formula & symmetry & system & experiment & functional & volume [Å³ per atom] \\
\hline
monoclinic ordered Sc$_{0.5}$In$_{0.25}$Al$_{0.25}$N & C2/m & uniaxially strained by -1.6% along [100] & - & DFT-r2SCAN & 10.9 \\
orthorhombic ordered Sn$_{0.25}$Si$_{0.25}$Ge$_{0.5}$ & Pmm2 & uniaxially strained by -2.4% along [100] & - & GFN1-xTB (tight binding) & 25.3 \\
NaH & P63/mmc & - & NaH (Fm-3m): volume 14.53 Å³/atom (diffraction) & DFT-PBEsol & 13.9 \\
CsCl-type PdIn & - & uniaxially strained by +1.5% along [111] & - & DFT-r2SCAN & 17.5 \\